Q: What does vdW-DF-cx give for the (001) surface of ZrTa2C3 (Immm) (14.5 Å film)?
A: The calculated band gap is 0.00 eV.

In experiments on AlN (F-43m), the band gap is 5.34 eV (zinc blende, indirect).
Task: estimate the LDA (VWN) result for zinc-blende aluminum nitride.
Answer: calculated band gap 3.24 eV

Q: What does HSE06@PBE give for a sheet of Sb2Se2Te (R3m) (1 layer)?
A: The calculated band gap is 1.07 eV.

Experimentally, bulk AgGaS2 (I-42d) has a band gap of 2.73 eV.
Task: estimate the PBEsol result for chalcopyrite silver thiogallate(110) surface (I4̄2d) (t_film = 8.0 Å).
Answer: calculated band gap 1.75 eV

Q: What does PBE0@PBE give for the (100) surface plane of HfZrO₄ (HZO) (Pmmn) (t_film = 7.1 Å)?
A: The calculated band gap is 6.14 eV.

As measured, bulk ScPO4 (I41/amd) has a band gap of 7.2 eV.
Task: estimate the PBE0 result for the (100) surface plane of ScPO₄ (scandium phosphate) (I4̄) (t_film = 5.7 Å).
Answer: calculated band gap 7.34 eV

Experiment gives bulk CdS (P63mc) a band gap of 2.5 eV (298 K).
Task: estimate the LAK result for hexagonal cadmium sulphide(112̄0) surface (t_film = 4.1 Å).
Answer: calculated band gap 2.81 eV

Task: estimate the PBE result for TaVO₅(010) surface (P2₁/m) (t_film = 3.7 Å).
Answer: calculated band gap 1.95 eV

Experiment gives bulk PbI2 (hexagonal, P-3m1) a band gap of 2.3 eV (300 K, direct).
Q: What does r²SCAN+rVV10 give for a freestanding sheet of 2H-lead(II) iodide (4L)?
A: The calculated band gap is 2.63 eV.

Task: estimate the HSE06@PBE result for Rb₂O₆IBr (R3m).
Answer: calculated band gap 4.63 eV

Q: What does PBE give for a freestanding sheet of Bi₃SbTe₄Se₂?
A: The calculated band gap is 0.94 eV.

Q: What does PBE+D3(BJ) give for Zn₂SnGeS₆ (R3)?
A: The calculated band gap is 0.23 eV.